DFT results

[N12] TlInSe₂O₆F₂ in #6 (remark: doubtful: it includes the strain energy of another functional's geometry): ΔH_mix relative to InSeO₃F (P21/m) and TlSeO₃F (P21/m) = 6.931 meV atom⁻¹
[r2SCAN] AlGa₃Se₄Te₂ in #8: calculated Eg = 1.2 eV
[MACE-MPA-0 (machine-learned potential)] K₂CaCd₂Te₄ in #12: min. optical phonon freq. at Γ (imag. as negative) = 37.84 cm⁻¹
[rVV10] SnO in #186: min. optical phonon freq. at Γ (imag. as negative) = 42.87 cm⁻¹
[HISS+SOC] Ti₂IrGe₅ in #21: DOS near EF (about ±0.2 eV) = 0.334 states/eV per atom
[PBEsol] Cd4ZnSTe4 in R3m, -1.5% biaxial strain in the (11-20) plane, other dimensions held (remark: without LO-TO splitting): ω_max(Γ) = 278 cm⁻¹
[PBEsol+D3] SOBr₂ in #11 (remark: doubtful: it relaxed to a cell whose proportions differ from the given one's by over 8%): ΔHf = -0.7 eV per atom
[PET-OMat-S (machine-learned potential)] Ti₂Mo₂C₃ in #139: G_VRH = 128.0 GPa, E_Hill = 324.2 GPa, C11 = 500.1 GPa, C12 = 134.7 GPa, C13 = 106.3 GPa, C33 = 401.4 GPa
[HSE06] Sr₂GeO₄ in #40: average volume per atom = 16 Å³ per atom
[PBEsol0] GeF₄ in #217, under an applied pressure of 6 GPa: calculated Eg = 8.3 eV
[PBEsol] Zr₂ZnAl in #139: calculated Eg = 0.0 eV
[r2SCAN] YAuO₂ in #166: ΔHf = -2.5 eV per atom
[PBEsol] Pt₂CuB in #74: average volume per atom = 12 Å³ per atom
[HSE06] delta-Pd₂Al₃ (remark: without LO-TO splitting): ω_max(Γ) = 338 cm⁻¹
[r2SCAN] MgHfPd2 in Fm-3m, +2% biaxial strain in the (111) plane: DOS near EF (about ±0.2 eV) = 0.539 states/eV per atom, average band velocity magnitude at EF = 6.433 10⁵ m/s, strain energy = 8.760 meV atom⁻¹, average in-plane stress (σxx + σyy)/2 (tensile > 0) = 4.096 GPa
[PBEsol] 8H-SiC, uniaxial strain ε = -1.5% along [11̄00]: strain energy = 3.394 meV atom⁻¹, uniaxial tensile stress (negative in compression) = -7.026 GPa
[PBEsol] Ba2InRh3O8 in R3m: G_VRH = 22.75 GPa, E_Hill = 64.25 GPa, C11 = 206.5 GPa, C12 = 101.0 GPa, C13 = 74.42 GPa, C33 = 188.2 GPa
[r2SCAN+rVV10] In₂SnSi₃O₁₁ in #1: conduction-band effective mass = 0.49 m_e
[LDA] half-Heusler LiAlSn in F-43m: G_VRH = 35.27 GPa, E_Hill = 85.98 GPa, C11 = 86.46 GPa, C12 = 33.21 GPa, C44 = 42.58 GPa, polycrystalline Poisson's ratio ν (Hill average) = 0.219
[HSE06] Mo₂CSi in #25: polycrystalline shear wave velocity = 3.749 km s⁻¹, Debye temperature ΘD from the average sound velocity = 537.2 K
[LDA (VWN)] NbNi₄ in #87, at the lattice parameters of NbPt₄: DOS near EF (about ±0.2 eV) = 1.666 states/eV per atom
[PBEsol] NbVCo₂Sb₂ in #115: DOS near EF (about ±0.2 eV) = 0.932 states/eV per atom, DOS spin polarization near EF = 87.80 %, highest spin magnetic moment among all atomic sites = 1.683 μ_B
[LDA] ScZrNi₂ in #65: DOS near EF (about ±0.4 eV) = 0.951 states/eV per atom
[optB88-vdW] HfMoSe2Te2 in P-3m1, on the lattice of HfZrSe2Te2 (remark: without LO-TO splitting): ω_max(Γ) = 217 cm⁻¹
[PBEsol] Hg₂Zn₃S₂Te₃ in #160: ΔHf = -0.3 eV per atom
[LDA (VWN)] CdAgBi in #186, at the lattice parameters of SrAgBi: DOS near EF (about ±0.2 eV) = 0.320 states/eV per atom
[SevenNet-l3i5 (machine-learned potential)] NbIrNiZn in #119: C44 = 45.07 GPa, polycrystalline Poisson's ratio ν (Hill average) = 0.411
[r2SCAN] Ag₃CuS₂ in #166: ΔHf = -0.1 eV per atom
[TASK] YScCu2O2S2 in P4mm: hole effective mass mh* harmonically averaged over directions = 1.046 m_e
[GAM] Mg₃Zn₃S₂Te₃Se in #8, uniaxial strain ε = +1% along [010]: strain energy = 0.422 meV atom⁻¹, uniaxial tensile stress (negative in compression) = 0.533 GPa
[PBEsol] LuPO₄ in #125: average volume per atom = 10 Å³ per atom; vs experimental value: LuPO4 (I41/amd): volume = 11.45 Å³/atom (diffraction)
[rMS-RPBEl] CuSiSO₂ in #26, under an applied pressure of 4 GPa (remark: doubtful: the k-mesh, or the interpolation on it, may be too coarse): highest spin magnetic moment among all atomic sites = 0.258 μ_B